{"compound": "InSb", "space_group": "Cmcm", "method": "SevenNet-0 (machine-learned potential)", "remark": "doubtful", "volume [Å³ per atom]": 30, "observed": "InSb (F-43m): volume 33.98 Å³/atom (diffraction)"}
{"compound": "In2O3", "space_group": "Pbcn", "method": "DFT (PBE)", "longest distance from In to its first shell of neighbours [Å]": 2.328}